Simulation summary

Q: What does GGA-PBE give for CuAu-ordered In0.5Ga0.5Sb (#115) (-1% (001) biaxial strain)?
A: The strain energy per atom is 1.424 meV/atom and the average in-plane normal stress (+ tensile, − compressive) is -0.660 GPa.

Task: estimate the GGA-PBE result for rhombohedral CoRu (#166) (remark: not the ground state).
Answer: density of states within about 0.2 eV of the Fermi energy 1.411 states/eV per atom, average vF 3.952 10⁵ m/s, spin polarization near EF -19.77 % and largest atomic spin magnetic moment 1.170 μB

In the lab, unstrained InN (P63mc) shows a band gap of 0.7 eV (photoluminescence).
Task: estimate the r²SCAN result for rock-salt InN (#225) (cell parameters taken from ZrN).
Answer: theoretical minimum direct band gap 1.750 eV

In experiments on InSb (F-43m), the volume is 33.85 Å³/atom (diffraction).
Q: What does GGA-PBE give for orthorhombic InSb (#59)?
A: The V/N is 28.9 Å³/atom.

Task: estimate the GGA-PBEsol result for monoclinic BiCu2S3 (#14) (uniaxial ε_[100] = +1.5%, ε⊥ = 0).
Answer: strain energy per atom 0.784 meV/atom and longitudinal stress in uniaxial tension (+) or compression (−) 0.946 GPa

Q: What does PET-OMat-S (machine-learned potential) give for a sheet of RhO2 (remark: without LO-TO splitting)?
A: The maximum zone-center phonon frequency (no LO-TO splitting) is 510 1/cm.

When unstrained GaSb (zincblende, F-43m) is measured, the bulk modulus is 56.9 GPa (elastic constants).
Q: What does LDA give for GaSb (cell parameters taken from InSb)?
A: The incompressibility is 20 GPa.

Task: estimate the AM05 result for Ni4GeSi3 (Cmc21).
Answer: V/N 12.1 Å³/atom

Q: What does GGA-PBE give for cubic ordered GaP0.875As0.125 (#216) (+0.75% (111) biaxial strain) (remark: doubtful)?
A: The lattice strain Δd/d0 of the (111) planes is -0.275 %.

Task: estimate the rev-vdW-DF2 result for W4SeTe7 (P3m1) (remark: doubtful).
Answer: me* 0.52 m₀

Q: What does GFN1-xTB (tight binding) give for a sheet of HfPt3Se8 (+1.6% biaxial strain in its plane)?
A: The strain energy per atom is 4.106 meV/atom and the avg. in-plane σ2D (tension > 0) is 0.997 N/m.

Task: estimate the Stillinger-Weber (force field) result for trigonal ordered CdTe0.25S0.25Se0.5 (#156) (+3% (0001) biaxial strain, out-of-plane dimension fixed).
Answer: strain energy per atom 18.56 meV/atom and average in-plane normal stress (+ tensile, − compressive) 3.345 GPa

Task: estimate the GGA-PBE result for tetragonal ordered Cd0.5Zn0.5Te (#115) (-2% (001) biaxial strain) (remark: doubtful).
Answer: static εr 12.4

Task: estimate the r²SCAN result for orthorhombic ordered In0.75Al0.125Ga0.125S (#38) (-1.2% (010) biaxial strain).
Answer: theoretical Eg 0.94 eV

Task: estimate the GGA-PBE result for tetragonal Al2NiRu (#123) (external pressure of 6 GPa).
Answer: V/N 12.5 Å³/atom

Task: estimate the GGA-PBEsol result for trigonal AuIn2Sb3 (#164).
Answer: enthalpy of formation -0.04 eV atom⁻¹